Computed values

formula  symmetry  case  method  theoretical band gap [eV]  experiment
SrCr2O4  Pmmn  -  HSE06  4.54  -
monoclinic GdNbO4  C2/c, #15  -  HSE06  5.25  band gap = 4.93 eV (monoclinic fergusonite, powder, UV-vis diffuse reflectance)
orthorhombic Y3GaS6  Cmc21, #36  -  DD-r2SCANH with spin-orbit coupling  3.53  band gap = 2.88 eV (powder, optical absorption edge)
ScAl2B6  P6/mmm  -  r²SCAN  0.00  -
X2 phase Y2SiO5  -  -  HSE06  6.48  optical gap = 6.69 eV (8 K)
tetragonal Hf7Sn8OsF48  I4/mmm, #139  -  r2SCAN0  3.96  -
orthorhombic YTaN2  Pnma, #62  -  PBEsol  0.00  -
Bi4HfSi5O18  Pm  no spin  r2SCANh  5.03  -
Mg3ZnS4  P-43m  -  HSE06  4.15  -
Gd2Si4CN6  P21/c  -  HSE06  4.25  -
rhombohedral YAgTe2  R-3m, #166  -  HSE06 with spin-orbit coupling  1.24  -
Sc2O2(SO3)  P21/c  -  r²SCAN  4.66  -
orthorhombic MnGe2Se4  Ama2, #40  -  r²SCAN  1.24  -
tetragonal Ag2HgGeSe4  I-4, #82  -  r2SCAN+rVV10  0.23  -
triclinic NiIn24Si11S36  P1, #1  -  r2SCAN+rVV10  0.42  -
rhombohedral MgSnF6  R-3, #148  -  HSE06  7.80  -